Computed values

| crystal | space group | system | lab value | theory | remark | result |
|---|---|---|---|---|---|---|
| cubic PdK2Br6 | - | - | - | HSE06 | - | computed band gap Eg 1.3 eV |
| YTh2Mg3 | P-3m1 | - | - | r²SCAN | - | magnetization M 0.0 Bohr magnetons per atom |
| rhombohedral MoTaTiB7 | R-3m, #166 | - | - | r²SCAN | - | atomic volume 9 Å^3/atom |
| rhombohedral NiVB2O6 | R-3, #148 | - | - | r2SCAN+U | - | formation energy from the elements -2.3 eV atom⁻¹ |
| rhombohedral ScMn2O4F | R-3m, #166 | - | - | r2SCAN+U | - | formation energy from the elements -2.7 eV atom⁻¹ |
| rhombohedral Al2BeC2 | R-3m, #166 | - | - | PBE | - | magnetization M 0.0 Bohr magnetons per atom |
| MgAl2H8 | P-3m1 | - | - | G₀W₀@r2SCAN, before the exciton | - | computed QP gap Eg (G₀W₀, no e–h interaction) 7.72 eV |
| orthorhombic Fe2OCl4 | Cmc2_1, #36 | - | - | PBE+U | - | crystallographic density Dx 2.19 g/cm³ |
| trigonal ReTiLiO6 | P312, #149 | - | - | HSE06 | - | computed smallest direct band-gap energy Eg,dir 3.55 eV |
| hexagonal Zn2Co3Th | P6/mmm, #191 | - | - | r²SCAN | - | atomic volume 15 Å^3/atom |
| cubic AlPdCoMn | F-43m, #216 | - | - | r²SCAN | - | formation energy from the elements -0.5 eV atom⁻¹ |
| Cs2Ba4Si2O8(O2) | I4/m | - | - | r²SCAN | - | formation energy from the elements -2.7 eV atom⁻¹ |
| baddeleyite-type NbON | - | - | volume 10.65 Å³/atom (diffraction) | r2SCANh | - | atomic volume 11 Å^3/atom |
| Cs2TlSrBr5 | Cmc21 | - | - | r2SCAN+rVV10 | - | formation energy from the elements -1.9 eV atom⁻¹ |
| orthorhombic Te2I | Pmmm, #47 | - | - | r2SCAN+rVV10 | - | magnetization M 0.0 Bohr magnetons per atom |
| monoclinic PtTe2I | P2/m, #10 | - | - | r2SCAN+rVV10 | - | formation energy from the elements -0.3 eV atom⁻¹ |
| orthorhombic Fe2PrLaO6 | Pmc2_1, #26 | - | - | r2SCAN+U | - | formation energy from the elements -2.8 eV atom⁻¹ |
| orthorhombic Mn11SiO24 | Cmmm, #65 | - | - | r2SCAN+U | - | largest atomic magnetic moment 2.53 μ_B; magnetisation μ0M 0.00 T; energy by which FM order is favored over the best competing order -32 meV per magnetic atom |
| monoclinic BiGeTaO6 | C2, #5 | - | - | r2SCAN+rVV10 | - | magnetization M 0.0 Bohr magnetons per atom |
| NaAlS2 | P-3m1 | - | - | r2SCAN+rVV10 | - | magnetization M 0.0 Bohr magnetons per atom |
| orthorhombic BiLu4O4Br | Imma, #74 | gap: HSE06, wavelength: 589, thickness: 500 | - | an independent-particle absorption spectrum (r2SCAN, shifted to HSE06's gap) | - | computed offset of the absorption edge above Eg 0.16 eV; index of refraction n for 589 nm light 3.31; birefringence Δn at 589 nm 1.355 |
| trigonal UAgCaCl6 | P-3, #147 | - | - | r2SCAN+rVV10 | - | formation energy from the elements -2.1 eV atom⁻¹ |
| rhombohedral Al7Pt2Rh4 | R-3m, #166 | - | - | r²SCAN | - | crystallographic density Dx 8.89 g/cm³; signed distance to the hull of all other phases (positive above) 6 meV/atom; cohesive energy 5.62 eV atom⁻¹; D(EF) 0.26 per eV per atom |
| trigonal Zn2TbRbS4 | P-3m1, #164 | - | - | r2SCAN+rVV10 | - | formation energy from the elements -1.5 eV atom⁻¹ |
| orthorhombic CrVB | Cmcm, #63 | - | - | PBE | - | formation energy from the elements -0.5 eV atom⁻¹ |
| rhombohedral TmB3O6 | R3, #146 | - | - | PBE | - | shear modulus 77 GPa; Young's modulus 199 GPa |
| cubic Ru2TaSc | Fm-3m, #225 | - | - | r²SCAN | - | crystallographic density Dx 11.22 g/cm³; cohesive energy 6.82 eV atom⁻¹; D(EF) 0.10 per eV per atom |
| scheelite-type HfSiO4 | I41/a | - | density 7.76 g/cm³ (scheelite type) | r²SCAN | - | crystallographic density Dx 7.71 g/cm³; signed distance to the hull of all other phases (positive above) 71 meV/atom; cohesive energy 7.11 eV atom⁻¹ |
| rhombohedral Zr3GdCaN5 | R3m, #160 | - | - | r²SCAN | - | crystallographic density Dx 6.87 g/cm³; signed distance to the hull of all other phases (positive above) -4 meV/atom; cohesive energy 6.57 eV atom⁻¹; D(EF) 0.21 per eV per atom |
| orthorhombic Ni4MgPrH4 | Pmn2_1, #31 | - | - | r²SCAN | 4f moments left out | magnetization M 0.0 Bohr magnetons per atom |
| orthorhombic GaY3S6 | Cmc2_1, #36 | - | band gap 2.88 eV (powder, optical absorption edge) | HSE06 | - | computed smallest direct band-gap energy Eg,dir 3.11 eV |
| tetragonal IrRu5Ta2B | P4/nmm, #129 | - | - | r²SCAN | - | shear modulus 162 GPa; Young's modulus 413 GPa |